Simulation summary

With PBEsol, we obtain for CdS in P63/mmc a GH of 16.38 GPa, an E_Hill of 46.11 GPa, an energy relative to wurtzite of 129.4 meV/atom, a νH of 0.407 and a longitudinal sound velocity vl (polycrystalline) of 4.187 km s⁻¹. As measured, CdS (P63mc) has a Poisson's ratio of 0.364 (isotropic average of measured elastic constants) and a longitudinal speed of sound of 4.5 km/s (single crystal, 300 K, piezoelectrically active mode). As measured, CdS (hexagonal, P63mc) has a shear modulus of 15 GPa (polycrystal, 293 K) and a Young's modulus of 42 GPa (293 K, polycrystal average from single-crystal data). Calculations on cubic titanium in Fm-3m with LDA yield a N(E) within ~0.2 eV of EF of 1.583 states/eV per atom, an average Fermi velocity of 3.784 10⁵ m/s and an E − E_hcp of 52.04 meV/atom. Calculations on wurtzite BP in P63mc (at 16 GPa) with PET-OMAD-S (machine-learned potential) yield a GH of 146.7 GPa, an E_Hill of 360.6 GPa, a stiffness matrix element C11 of 429.3 GPa, a stiffness matrix element C12 of 132.8 GPa, a stiffness matrix element C13 of 91.13 GPa and a stiffness matrix element C33 of 509.7 GPa. When BP (F-43m) at ambient pressure is measured, the shear modulus is 136 GPa and the Young's modulus is 324 GPa. Calculations on cubic Ta-W-Mo-Ir compound TaWMoIr in F-43m with WC (remark: doubtful: it includes the strain energy of another functional's geometry) yield a formation energy per atom of -0.08 eV per atom.